Q: What does r2SCAN meta-GGA give for Fe3Cr5S12 (space group P3)?
A: The net spin moment is 0.20 μB per atom.

Experiment gives Zn4Si2O7(OH)2·H2O (Imm2) a formation enthalpy of -3865 kJ/mol for Zn4Si2H4O10 (298.15 K, melt solution calorimetry).
Q: What does r²SCAN+rVV10 give for hemimorphite (Zn4Si2O7(OH)2·H2O)?
A: The enthalpy of formation is -1.91 eV/atom.